First-principles data

TiCoCuZn [F-43m, no. 216] by r²SCAN => K0 148 GPa
cupric chloride, isolated sheet, in-plane uniaxial ε = -2.4%, ⊥ shortest lattice translation by HSE03 => magnetization M 0.33 μB/atom
Ba2CuOsO6 [I4/m, no. 87], ε_biax = -4.5% in the (001) plane, all other strains zero by HSE06 (remark: doubtful: the run may have ended in a false, metastable or unconverged electronic or spin state) => magnetization M 0.30 μB/atom
C2Cl4N3P [Cmcm, no. 63] by SevenNet-l3i5+D3(BJ) (machine-learned potential) => average volume per atom 19.9 Å³/atom
XeF3 [P21/c, no. 14] by PET-MAD-S 1.6+D3(BJ) (machine-learned potential) => formation energy from the elements -0.64 eV atom⁻¹
MoZrTi2O8 [P422, no. 89] by HSE06 => magnetization M 0.17 μB/atom
Be2Zn2STe3 [R3m, no. 160], sheared by +1.12% between the [11-20] and [0001] axes by r²SCAN+D3(BJ) => computed minimum direct band gap 1.226 eV
C4H5IN2O [P-1], at 8 GPa by r²SCAN+D3(BJ) => a-axis length 6.163 Å, lattice parameter b 6.897 Å, length of lattice vector c 6.476 Å, mass per unit volume 3.190 g/cm³, mean NN distance 1.236 Å, shortest center-to-vertex distance in the I coordination polyhedron 2.021 Å [expt.: C4H5IN2O (P-1): a = 6.526, b = 7.349, c = 7.64 Å (single crystal, 293 K, single-crystal diffraction, on the paper's own axes)]
IrAl3 [P63/mmc] by PET-MAD-S 1.6 (machine-learned potential) => average volume per atom 15.3 Å³/atom
C5H5NO3 [Pnma, no. 62], at a pressure of 4 GPa by SevenNet-0+D3(BJ) (machine-learned potential) (remark: without LO-TO splitting) => top zone-centre optical mode 3322 cm^-1
V2AlN [P63/mmc] by PET-OMat-S (machine-learned potential) => formation energy from the elements -0.81 eV atom⁻¹
HfPdAgAl [P42/mmc, no. 131] by r²SCAN (remark: doubtful) => energy per atom referenced to the F-43m atomic arrangement 9.999 meV/atom
Pd3ZnO6 [Cmmm, no. 65] by HSE06 => maximum distance from O to its first-shell neighbors 2.163 Å
FeCo2Pd [P4/mmm, no. 123] by RPA@PBEsol (remark: doubtful: it includes the strain energy of another functional's geometry) => formation energy from the elements -0.04 eV atom⁻¹
Ba4BiTe2Br [I4/mmm, no. 139] by r²SCAN => orientationally averaged effective hole mass (harmonic average) 0.372 m0, Voigt–Reuss–Hill shear modulus 16.16 GPa, Young's modulus (Voigt–Reuss–Hill average) 40.48 GPa, single-crystal elastic constant C11 69.49 GPa, single-crystal elastic constant C12 8.26 GPa
Nb3CrAl2Ge2 [P3m1] by PBEsol (remark: not the ground state) => formation energy from the elements -0.08 eV atom⁻¹